DFT results

r2SCAN gives ZnGa3Al2 (P-1) a cell volume per atom of 16.8 Å³/atom.

In the lab, K2PbO3 (P63/mcm) shows a volume of 15.87 Å³/atom (diffraction). r2SCAN gives orthorhombic K2PbO3 (Cmc21, No. 36) a cell volume per atom of 18.5 Å³/atom.

r²SCAN+rVV10 predicts that CaCeBr6 (C2/m) has a cell volume per atom of 34.2 Å³/atom.

r²SCAN+rVV10 predicts that monoclinic Cs3PuCl7 (Cm, No. 8) has a cell volume per atom of 35.6 Å³/atom.

r2SCAN predicts that hexagonal Ti3Ni3Ge2Si (P-62m, No. 189) has a cell volume per atom of 13.4 Å³/atom.

r2SCAN gives orthorhombic Ni2CoSe4 (Imma, No. 74) a cell volume per atom of 17.2 Å³/atom.

r²SCAN+rVV10 gives trigonal NaTlReCl6 (P-31c, No. 163) a cell volume per atom of 28.5 Å³/atom.

r²SCAN+rVV10 predicts that tetragonal Y4GeBi2 (I-42d, No. 122) has a cell volume per atom of 27.7 Å³/atom.

r2SCAN gives orthorhombic In2AlN3 (Cmc21, No. 36) a cell volume per atom of 13.6 Å³/atom.

r2SCAN predicts that tetragonal CuRuTaO6 (P42nm, No. 102) has a cell volume per atom of 10.9 Å³/atom.

r²SCAN+rVV10 predicts that monoclinic C10H12ClN3O3S (Cc, No. 9) has a cell volume per atom of 10.2 Å³/atom.

r²SCAN+U predicts that triclinic CoSb(PO4)2 (P-1, No. 2) has a cell volume per atom of 12.4 Å³/atom.